Calculated properties

V2O3F3 (space group P1); r2SCAN+U; largest site-resolved magnetic moment: 0.67 μB; magnetic polarization J: 0.00 T; FM stabilisation energy against the most favourable competing order: -5 meV per magnetic atom
Ni5Si (space group Cmmm); r²SCAN; largest site-resolved magnetic moment: 0.46 μB; magnetic polarization J: 0.35 T; absolute spin polarisation at the Fermi level: 53 %; FM stabilisation energy against the most favourable competing order: 16 meV per magnetic atom
ordered FeGa0.25Al0.75 (space group P4/mmm); r²SCAN; largest site-resolved magnetic moment: 2.50 μB; magnetic polarization J: 0.00 T; absolute spin polarisation at the Fermi level: 0.00 %; FM stabilisation energy against the most favourable competing order: -126 meV per magnetic atom
Y2Zr2Rh intermetallic (space group I4/mmm); r²SCAN (remark: the magnetic order is undecided); largest site-resolved magnetic moment: 0.24 μB; magnetic polarization J: 0.13 T; absolute spin polarisation at the Fermi level: 28 %; FM stabilisation energy against the most favourable competing order: 3 meV per magnetic atom
BaMo4(PO4)6 (space group P1); r2SCAN+U; largest site-resolved magnetic moment: 1.12 μB; magnetic polarization J: 0.19 T; FM stabilisation energy against the most favourable competing order: 1 meV per magnetic atom
SrLaNiRuO6 (space group Pc); r²SCAN; largest site-resolved magnetic moment: 1.62 μB; magnetic polarization J: 0.00 T; FM stabilisation energy against the most favourable competing order: -22 meV per magnetic atom
HfMn6Ga2Sn4 intermetallic (space group P6/mmm); r²SCAN; largest site-resolved magnetic moment: 3.61 μB; magnetic polarization J: 1.03 T; absolute spin polarisation at the Fermi level: 42 %; FM stabilisation energy against the most favourable competing order: 20 meV per magnetic atom
copper iron niobium oxide CuFe2Nb3O12 (space group P-1); r2SCAN+U; largest site-resolved magnetic moment: 3.93 μB; magnetic polarization J: 0.00 T; FM stabilisation energy against the most favourable competing order: -23 meV per magnetic atom
Ac3Al2Sn2 (space group Immm); r2SCAN+rVV10; largest site-resolved magnetic moment: 0.16 μB; magnetic polarization J: 0.00 T; absolute spin polarisation at the Fermi level: 0.00 %; FM stabilisation energy against the most favourable competing order: -6 meV per magnetic atom
Fe2Al2Sb2O9 (space group Pbam); r2SCAN+U; largest site-resolved magnetic moment: 3.97 μB; magnetic polarization J: 0.00 T; FM stabilisation energy against the most favourable competing order: -13 meV per magnetic atom
Fe5Al6 intermetallic (space group Immm); r²SCAN; largest site-resolved magnetic moment: 2.47 μB; magnetic polarization J: 0.00 T; absolute spin polarisation at the Fermi level: 0.00 %; FM stabilisation energy against the most favourable competing order: -16 meV per magnetic atom
sodium ruthenium oxide NaRuO2 (space group C2/m); r²SCAN (remark: the magnetic order is undecided); largest site-resolved magnetic moment: 0.65 μB; magnetic polarization J: 0.27 T; absolute spin polarisation at the Fermi level: 100 %
tantalum cobalt boride Ta3Co5B2 (space group P4/mbm); r²SCAN; largest site-resolved magnetic moment: 1.23 μB; magnetic polarization J: 0.00 T; absolute spin polarisation at the Fermi level: 0.00 %; FM stabilisation energy against the most favourable competing order: -6 meV per magnetic atom
lithium nickel iron oxide Li3NiFe4O8 (space group C2/m); r2SCAN+U; largest site-resolved magnetic moment: 3.97 μB; magnetic polarization J: 0.87 T; FM stabilisation energy against the most favourable competing order: -43 meV per magnetic atom
Cr2Te3 (space group P-31c); r²SCAN; largest site-resolved magnetic moment: 3.36 μB; magnetic polarization J: 0.55 T; absolute spin polarisation at the Fermi level: 77 %; FM stabilisation energy against the most favourable competing order: 34 meV per magnetic atom [measured: ordered moment 2.1 μB (for Cr, neutron diffraction), net moment 0.8 μB/atom (from magnetisation measurements)]
Sc2Zr3N4 (space group P-3m1); r²SCAN (remark: the magnetic order is undecided); largest site-resolved magnetic moment: 0.06 μB; magnetic polarization J: 0.04 T; absolute spin polarisation at the Fermi level: 29 %